{"compound": "Ti3MoSi4 (titanium molybdenum silicide)", "space_group": "Pmmm", "method": "DFT (r2SCAN)", "N(E) within ~0.2 eV of E_F [states/eV per atom]": 0.551}
{"compound": "intermetallic MnZn", "space_group": "Pm-3m", "experimental value": "volume = 14.47 Å³/atom (diffraction)", "method": "RPBE", "remark": "not the ground state", "average volume per atom [A^3/atom]": 14.2}